DFT results

Task: estimate the SevenNet-0 (machine-learned potential) result for L10 NiPt (space group P4/mmm, #123).
Answer: mean atomic volume 13.4 A^3/atom

Q: What does MACE-MPA-0 (machine-learned potential) give for the (010) Sc2AlN3 surface (space group Immm, #71) (8.9 Å thick film)?
A: The surface energy γ is 1.14 J/m².

Task: estimate the r2SCAN+D3(BJ)-ATM result for an isolated sheet of beta-GaS (space group P6_3/mmc, #194) (number of layers: 1).
Answer: average electron effective mass 0.51 m₀

Task: estimate the WC result for In6Al5GaP10As2 (space group P1, #1).
Answer: directional harmonic mean hole mass ⟨1/mh*⟩⁻¹ 0.202 m₀

Q: What does DFT (PBEsol) give for the (11-20) PdPtTe2 surface (space group R3m, #160) (4.0 Å thick film)?
A: The E_vac − E_VBM is 5.25 eV.

Q: What does DFT (PBEsol) give for the (001) surface of rock-salt ZrC (space group Fm-3m) (9.3 Å film)?
A: The work function φ is 4.03 eV.
Measurements on ZrC (Fm-3m) find a work function of 3.8 eV.

Task: estimate the DFT (PBEsol) result for the (10-10) Zr2CN surface (space group R-3m, #166) (4.7 Å thick film).
Answer: work function φ 4.13 eV

Task: estimate the PBE+D3 result for the (100) epsilon-Ag3Sn surface (4.8 Å thick film) (remark: doubtful: the k-mesh, or the interpolation on it, may be too coarse).
Answer: near-Fermi-level density of states (DOS, window half-width ≈ 0.2 eV) 0.472 states/eV per atom

Q: What does rigid-ion Morse (force field) give for MgZnO2 (space group P4/mmm, #123)?
A: The mean atomic volume is 9.3 A^3/atom.

Q: What does DFT (PBEsol) give for the (100) surface of Ni2InSb (space group Pmn21) (5.7 Å film)?
A: The near-Fermi-level density of states (DOS, window half-width ≈ 0.2 eV) is 0.611 states/eV per atom.

Task: estimate the DFT (PBEsol) result for a neutral vacant Zn site in Ru2ZnGe (space group P4/mmm, #123) (32-atom supercell).
Answer: near-Fermi-level density of states (DOS, window half-width ≈ 0.4 eV) 0.972 states/eV per atom

Task: estimate the r2SCAN meta-GGA result for the (111) Cs2SnI6 surface (space group Fm-3m, #225) (20.9 Å thick film).
Answer: E_vac − E_VBM 5.98 eV
Experiment gives Cs2SnI6 (Fm-3m) an ionisation energy of 5.94 eV (powder, 300 K, UPS).